Computed values

Formula & Symmetry & System & observed & Theory & Remark & Volume [Å³/atom] \\
\hline
NaCuI$_6$ & No. 2 & - & - & PET-OMAD-S (machine-learned potential) & - & 39.3 \\
LaZn$_5$ & No. 216 & - & LaZn5 (P6/mmm): volume = 18.36 Å³/atom (296 K, diffraction) & DFT (PBEsol) & - & 17.9 \\
CoFe$_6$Ni$_7$ & No. 123 & - & - & PET-OMat-S (machine-learned potential) & - & 11.1 \\
Pb$_2$GeHgTe$_4$ & No. 65 & - & - & PET-MAD-S 1.6 (machine-learned potential) & - & 31.8 \\
CO2 & P42/mnm & at 1 GPa & CO2 (Pa-3) at ambient pressure: volume = 14.82 Å³/atom (150 K, diffraction) & HSE06+D3 & - & 13.7 \\
V2Ir3Zn & P4/mmm & - & - & DFT (PBEsol) & - & 13.5 \\
Al2Fe3Dy & #191 & - & - & DFT (PBE) & - & 15.5 \\
L10 AuCu & P4/mmm & -1.5% biaxial strain in the (100) plane & unstrained AuCu (P4/mmm): volume = 14.39 Å³/atom (diffraction) & rev-vdW-DF2 & - & 14.6 \\
Eu2Co3RuSi4 & C222 & +1% uniaxial strain along [010] & - & DFT (PBEsol) & - & 15.4 \\
TaNiGa & Cmcm & -1% biaxial strain in the (010) plane & - & MACE-MPA-0 (machine-learned potential) & - & 14.4 \\
VTe2 & P-3m1 & - & VTe2 (C2/m): volume = 24.47 Å³/atom (diffraction) & DFT-LDA & doubtful & 22.9 \\
RaSrSTe & Cm & - & - & r2SCAN meta-GGA & - & 37.1 \\